Computed values

Compound, Space group, Case, Functional, Computed least direct gap [eV], experimental value
Tl2TeI6, "P21/c, No. 14", -, vdW-DF-cx, 1.50, optical gap = 1.47 eV (optical)
thallium arsenic selenide, "R3m, No. 160", r2SCAN+rVV10 optimized structure, r2SCAN0, 1.82, band gap = 1.3 eV
γ-cesium lead iodide, -, r2SCAN+rVV10 optimized structure, "G₀W₀@r2SCAN, plus r2SCAN's shift by spin-orbit coupling", 1.97, -
Rb4Ge(P2Se6)2, "Pca21, No. 29", r2SCAN+rVV10 optimized structure, PBE0, 2.94, -
B2 thallium chloride, -, -, DFT-HSE06, 2.96, smallest direct gap = 3.42 eV
CdI2-type zirconium diselenide, -, -, vdW-DF3-opt2, 0.97, smallest direct gap = 1.61 eV
zinc-blende cadmium telluride, "F-43m, No. 216", -, r2SCAN0, 2.44, band gap = 1.45 eV (298 K)
Bi6Cu3S10I, "Pnma, No. 62", -, DFT-r2SCAN, 0.77, -
ordered In0.5Al0.5P, "I-42d, No. 122", geometry optimized with r2SCAN, DD-r2SCANH with spin-orbit coupling, 2.54, "In0.5Al0.5P (zincblende random alloy, F-43m): smallest direct gap = 2.6 eV (film, low-temperature optical absorption)"
orthorhombic bismuth tantalate, -, geometry optimized with r2SCAN, G₀W₀@HSE06, 5.06, "BiTaO4 (P-1): band gap = 2.77 eV (powder, UV-visible diffuse reflectance)"
RbSn2Br5, "I4/mcm, No. 140", -, DFT-PBE, 2.62, "optical gap = 3.2 eV (powder, optical spectroscopy)"
o-silicon phosphide, -, r2SCAN+rVV10 optimized structure, DD-r2SCANH, 2.15, band gap = 1.71 eV
AgBiP2S6, P-1, on the r2SCAN+rVV10 structure, HISS, 2.48, "band gap = 1.7 eV (powder, 295 K, diffuse reflectance)"
Sr2Bi2O5, Pnma, -, r2SCANh, 3.35, -
Li2MoO3(TeO3), P21/c, -, B3LYP, 4.74, -
GGG (gadolinium gallium garnet), -, geometry optimized with r2SCAN, DFT-HSE06, 5.17, "band gap = 5.7 eV (garnet, 298 K)"